Calculated properties

Ag2 Ba1 F8 Ir1 (space group P2/m, monoclinic), +4.5% biaxial strain in the (100) plane, other dimensions held
functional: DFT (r2SCAN)
magnetic moment: 0.08 μB per atom

Ce1 In3 Y2 (space group P4/mmm, tetragonal)
functional: DFT (LDA)
magnetic moment: 0.10 μB per atom

Cu1 F6 Zr1 (space group Fm3̄m, cubic), on the lattice of ZrAuF6
functional: DFT (PBEsol)
magnetic moment: 0.12 μB per atom

Li1 O6 Ru1 Y2 (space group C2/m, monoclinic), at 5 GPa
functional: WC
magnetic moment: 0.30 μB per atom

Co2 Mn1 Pd8 (space group C2/m, monoclinic)
functional: DFT (r2SCAN)
magnetic moment: 0.99 μB per atom

Mn1 O4 Zr1 (space group P2₁/c, monoclinic)
functional: optB88-vdW
magnetic moment: 0.00 μB per atom

U3Si2C2 (space group I4/mmm)
functional: optB88-vdW
magnetic moment: 0.57 μB per atom

Al1 Cr2 O6 Y1 (space group R3, rhombohedral), R3 order with 12% unlike pairs
functional: HSEsol
remark: not the ground state
magnetic moment: 0.60 μB per atom

Zr5Au4Co (space group P4/mmm)
functional: vdW-DF
magnetic moment: 0.10 μB per atom

Ag1 Co1 Ru1 (space group Pmm2, orthorhombic)
functional: DFT (r2SCAN)
magnetic moment: 0.75 μB per atom

Co2FeSi (space group Fm-3m)
functional: DFT (r2SCAN)
magnetic moment: 1.50 μB per atom
observed: saturation moment per atom 1.45 μB (polycrystal, 4.2 K, SQUID magnetometry)

Ge2 Ir2 U1 (space group I4/mmm, tetragonal), +1% biaxial strain in the (001) plane
functional: hybrid DFT (HSE06)
remark: not the ground state
magnetic moment: 0.60 μB per atom